Calculated properties

formula  symmetry  system  theory  remark  result  experimental value
Nb$_2$WV$_2$C$_5$  R$\bar{3}$m, #166  (0001) plane strained biaxially by -2%  PET-OMAD-S (machine-learned potential)  -  volume 9.7 Å³/atom  -
ordered PtGe$_{0.125}$Si$_{0.875}$  Cm, #8  -  GGA-PBE  -  DOS within ~0.4 eV of E$_F$ 0.263 states/eV per atom  -
ZrSi2  Fddd  -  GGA-PBE  -  volume 16.7 Å³/atom  ZrSi2 (Cmcm): volume 16.79 Å³/atom (diffraction)
Al$_3$P$_2$As  I$\bar{4}$m2, #119  -  GFN1-xTB (tight binding)  -  C$_{44}$ 45.47 GPa; Poisson's ratio from the Hill-averaged bulk and shear moduli 0.284; calculated Vickers hardness (empirical relation) 5.256 GPa; longitudinal wave speed c$_L$ in a polycrystal 6.414 km s⁻¹; polycrystalline shear wave velocity 3.521 km s⁻¹; Debye temperature (elastic) 420.4 K  -
ordered Cd$_{0.5}$Zn$_{0.5}$O  Pmc2$_1$, #26  (010) plane strained biaxially by +0.75%  GGA-PBEsol  -  volume 14.0 Å³/atom  -
ordered Sn$_{0.5}$Ge$_{0.5}$OSe  Cmmm, #65  -  GGA-PBE  -  DOS within ~0.2 eV of E$_F$ 0.432 states/eV per atom  -
Ti$_2$AlLiO$_6$  P4/mmm, #123  -  r²SCAN  -  volume 10.9 Å³/atom  -
Zn$_2$Na  Fd$\bar{3}$m, #227  2.5 GPa  GGA-PBE  -  volume 18.2 Å³/atom  -
CaMgAsI  Pmm2  -  GGA-PBE  doubtful  orientationally averaged effective hole mass (harmonic average) 1.942 m₀  -
ordered Sn$_{0.25}$Si$_{1.25}$Ge$_{0.5}$C  P3m1, #156  (10$\bar{1}$0) plane strained biaxially by +1%  PET-OMAD-S (machine-learned potential)  -  volume 14.4 Å³/atom  -
BSnN$_2$Cl  I$\bar{4}$m2, #119  -  GGA-PBEsol  -  effective mass of electrons 0.24 m₀  -
ordered Ge$_{0.5}$Si$_{0.5}$O$_2$  Cmmm, #65  -  PET-OMat-S (machine-learned potential)  -  volume 8.9 Å³/atom  -
Ta$_2$Zr  I4/mmm, #139  -  r²SCAN  -  DOS within ~0.2 eV of E$_F$ 1.192 states/eV per atom  -
Nb$_3$Ta$_3$As$_2$P$_4$  Cm, #8  -  PW91  -  DOS within ~0.4 eV of E$_F$ 0.249 states/eV per atom  -
ordered Mg$_{0.5}$Cd$_{0.5}$S  R$\bar{3}$m, #166  -  GGA-PBEsol  -  lowest optical phonon frequency at Γ (imaginary shown as negative) 118.5 cm^-1; average ε$_∞$ 7.013; polarization-averaged long-wavelength refractive index 2.648  -
Zn$_2$CdO$_3$  P3m1, #156  -  r²SCAN  -  volume 13.3 Å³/atom  -